Calculated properties

DFT-PBEsol predicts that GaAl4BN6 [P3m1] has a density of 3.813 g cm⁻³, an avg. NN distance rNN of 1.811 Å, a unit-cell parameter a of 3.042 Å, a unit-cell edge length c of 14.81 Å and a ⟨d⟩ from the Ga site to its 4 NNs of 1.904 Å.
DFT-r2SCAN gives TaTiW2 [Pmmm] a volume per atom of 16.5 Å^3/atom.
DFT-PBEsol gives InTaS₂ [P6̄m2] (+0.5% strain applied along the [11̄00] axis) a volume per atom of 20.3 Å^3/atom.
DFT (LDA) gives In₂NP [P6̄m2] an average Fermi velocity of 2.318 10⁵ m/s.
DFT-PBE gives GaCa₄LiAs₄ [Cm] (+1.6% strain applied along the [001] axis) a volume per atom of 24.7 Å^3/atom.
DFT-PBE gives Ag₂ClBr [R3̄m] (remark: without LO-TO splitting) a highest optical phonon frequency at Γ of 149 cm⁻¹.
SevenNet-0 (machine-learned potential) predicts that AlGaPSb [Pmm2] has a lowest zone-center optical phonon frequency (negative if imaginary) of 82.36 cm⁻¹.
rev-vdW-DF2 predicts that Ti₂W₂SeSTe₆ [Pm] ((001)-plane biaxial strain: +1.5%) has a density of states within about 0.4 eV of the Fermi energy of 0.431 states/eV per atom, a strain energy per atom of 3.996 meV atom⁻¹ and an average in-plane stress (tensile positive) of 1.770 GPa.
DFT-PBE predicts that SnPbSeTe [P4/mmm] (+2% strain applied along the [110] axis) has a strain energy per atom of 4.123 meV atom⁻¹ and a uniaxial tensile stress (negative in compression) of 1.966 GPa.
DFT-PBE gives Ti₄NbZr₃Si₈ [Pmm2] ((001)-plane biaxial strain: +0.8%) a unit-cell parameter a of 3.768 Å, a cell length b of 7.702 Å, a unit-cell edge length c of 8.918 Å, a density of 5.021 g cm⁻³, an avg. NN distance rNN of 2.666 Å and a smallest first-neighbour distance of zirconium of 2.738 Å.
CHGNet 0.3.0+D3(BJ) (machine-learned potential) predicts that a sheet of Al₄TeSe₂S (biaxial strain ε∥ = +1.5%) has a mean normal membrane stress (tension positive) of 1.198 N/m.
DFT-HSE06 gives Ba₂OI₂ [Cmmm] a calculated E_gap of 3.67 eV.
PET-OMat-S (machine-learned potential) predicts that Hg₃SSeTe [P3m1] (remark: without LO-TO splitting) has a highest optical phonon frequency at Γ of 244 cm⁻¹.
HSEsol predicts that a sheet of TiHf₂S₆ has a calculated E_gap of 1.29 eV.
GFN1-xTB (tight binding) gives VN [P6₃/mmc] ((0001)-plane biaxial strain: -0.5%) a volume per atom of 8.0 Å^3/atom. In the lab, unstrained VN (Fm-3m) shows a volume of 8.79 Å³/atom (diffraction).
DFT-PBE gives cubic NiRbF₃ [Pm3̄m] a density of 4.759 g cm⁻³, an avg. NN distance rNN of 2.233 Å, a unit-cell parameter a of 4.125 Å and a ⟨d⟩ from the Rb site to its 12 NNs of 2.917 Å. In the lab, it shows a = 4.07 Å (3C perovskite, X-ray diffraction). In the lab, NiRbF3 (6H, P63/mmc) shows a density of 4.74 g/cm³ (powder, X-ray density, X-ray diffraction).
HSEsol predicts that Sn₄SrBa₃O₁₂ [Pmm2] (+2.4% strain applied along the [100] axis) has a calculated smallest valence-to-conduction band gap at the same k-point of 2.635 eV.
DFT-PBEsol gives SiGe₅N₈ [Pm] (remark: doubtful) a reciprocal of the direction-averaged inverse hole effective mass of 5.821 m0.
SevenNet-l3i5 (machine-learned potential) gives ZnMg₆O₇ [C2/m] ((100)-plane biaxial strain: +0.5%) a volume per atom of 9.8 Å^3/atom.
DFT-PBE predicts that Li2Br3 [R-3c] has a density of states within about 0.2 eV of the Fermi energy of 1.176 states/eV per atom.
DFT-PBE predicts that Hf₃LaPbLiO₉ [P3m1] has a me* of 2.17 m0.
GFN1-xTB (tight binding) gives Ga2Al3As4Sb [R3m] a volume per atom of 23.4 Å^3/atom.
DFT-PBE predicts that VTaN₂ [P6̄] (external pressure of 6 GPa) has a density of states within about 0.4 eV of the Fermi energy of 0.236 states/eV per atom.
r2SCAN+rVV10 predicts that W₂V₂Se₇Te [P3m1] has a magnetic moment of 0.16 Bohr magnetons per atom.
DFT-r2SCAN predicts that Zn₃Mg₄O₇ [R3̄m] ((0001)-plane biaxial strain: -1.2%) has a me* of 0.39 m0.
DFT-PBEsol predicts that Cu₇Ni [C2/m] ((001)-plane biaxial strain: -1.2%) has a longest Cu–neighbour distance in the first coordination sphere of 2.537 Å and an ε⊥ (normal to the (001) plane) of 0.854 %.
DFT-PBE gives GaIn₂AlO₆ [R3] a me* of 0.20 m0.
GFN1-xTB (tight binding) gives a sheet of MoWS4 (+6% biaxial strain in its plane) (remark: without LO-TO splitting) a highest optical phonon frequency at Γ of 391 cm⁻¹.
DFT-PBEsol predicts that Al₂In₂ScYN₆ [P3m1] (uniaxial strain ∥ [0001]: +1%, transverse dimensions constant) has an avg. NN distance rNN of 2.210 Å, a smallest first-neighbour distance of yttrium of 2.329 Å and a longest Y–neighbour distance in the first coordination sphere of 2.336 Å.
PBE+D3 predicts that GaB₄P₅ [Cm] has a me* of 0.30 m0.
DFT-PBEsol predicts that WInO₃ [Pm3̄m] (+0.75% strain applied along the [001] axis) (remark: doubtful) has a density of states within about 0.2 eV of the Fermi energy of 0.240 states/eV per atom.
DFT-PBEsol gives Ti₂ZrPb₃O₉ [Cmmm] a volume per atom of 12.8 Å^3/atom.